Calculated properties

According to PBEsol, Fe3As2P4 (space group Pnnm) (compare: mixture) has a volume in PBEsol of 13.07 Å³ per atom and a formation energy in PBEsol of -0.545 eV per atom.
According to PBEsol, Li2CuRe3O12 (space group P-1) (compare: mixture) has a volume in PBEsol of 33.74 Å³ per atom and a formation energy in PBEsol of -1.688 eV per atom.
At the PBEsol level, CaSiO<sub>6</sub>H<sub>6</sub> (space group R3, rhombohedral) (compare: mixture) shows a volume in PBEsol of 8.11 Å³ per atom and a formation energy in PBEsol of -1.753 eV per atom.
At the PBEsol level, C15 Be<sub>2</sub>Ti (compare: elements) shows a volume in PBEsol of 10.82 Å³ per atom, a formation energy in PBEsol of -0.186 eV per atom and a largest moment on an atom in PBEsol of 0.72 μB.
According to PBEsol, zirconium nickel silicide (Zr<sub>2</sub>Ni<sub>3</sub>Si) (space group P6<sub>3</sub>/mmc, hexagonal) (compare: mixture) has a volume in PBEsol of 13.76 Å³ per atom and a formation energy in PBEsol of -0.695 eV per atom.
At the PBEsol level, the Gd-Ga-Al compound GdGaAl (space group P-6m2, hexagonal) (compare: mixture) shows a volume in PBEsol of 20.25 Å³ per atom, a formation energy in PBEsol of -0.602 eV per atom and a largest moment on an atom in PBEsol of 7.02 μB.
Measurements on AgInTe2 (I-42d) find a volume of 33.02 Å³/atom (diffraction) and a formation enthalpy of -115.1 kJ/mol (powder, 298 K, solid-state EMF at 420-489 K). At the PBEsol level, silver indium telluride (AgInTe<sub>2</sub>) (space group I-42d, tetragonal) (compare: elements) shows a volume in PBEsol of 32.99 Å³ per atom and a formation energy in PBEsol of -0.221 eV per atom.
At the PBEsol level, the Mn-Cu-Ga compound Mn<sub>2</sub>CuGa (space group P4/nmm, tetragonal) (compare: mixture) shows a volume in PBEsol of 12.03 Å³ per atom, a formation energy in PBEsol of -0.025 eV per atom and a largest moment on an atom in PBEsol of 2.74 μB.